crystal  symmetry  measured  method  atomic volume [Å³/atom]
Co3Sn2S2  R-3m  volume 15.54 Å³/atom (diffraction)  vdW-DF3-opt2  15